Simulation summary

Q: What does HSE06@PBE give for the (11-20) GaAlO3 surface [R3c] (film thickness 9.8 Å)?
A: The calculated minimum direct energy gap is 3.970 eV.
In experiments on GaAlO3 (alloy, R-3c), the band gap is 6.45 eV (film, XPS energy-loss onset).

Task: estimate the PBE0@PBE result for a 2D sheet of GeH [P-3m1] (3 layers thick).
Answer: calculated minimum direct energy gap 2.547 eV

Task: estimate the HSE06@PBE result for a thin film exposing the (10-10) face of Al6C3SeS2 (t_film ≈ 10 Å, surface ∥ parent {11-20}_hex).
Answer: calculated minimum direct energy gap 2.427 eV

Q: What does HSE06 give for the (110) YLuN2 surface [P4/mmm] (film thickness 9.5 Å)?
A: The calculated minimum direct energy gap is 1.137 eV.

Task: estimate the PBEsol result for a 2D sheet of ordered HfSe1.5S0.5 [Cm] (1 ML).
Answer: calculated minimum direct energy gap 0.470 eV
Experimentally, bulk HfSe1.5S0.5 (alloy, P-3m1) has a band gap of 1.35 eV (300 K, optical absorption edge).

Task: estimate the r²SCAN result for the (110) SrCaOsH6 surface [F-43m] (film thickness 10.4 Å).
Answer: calculated minimum direct energy gap 2.308 eV

Task: estimate the HSE06@PBE result for a 2D sheet of ordered InBr0.5I0.5 [Amm2] (3 layers thick).
Answer: calculated minimum direct energy gap 1.922 eV

Task: estimate the PBE result for the (010) Na3ScCl6 surface [P2_1/c] (film thickness 14.4 Å).
Answer: calculated minimum direct energy gap 3.400 eV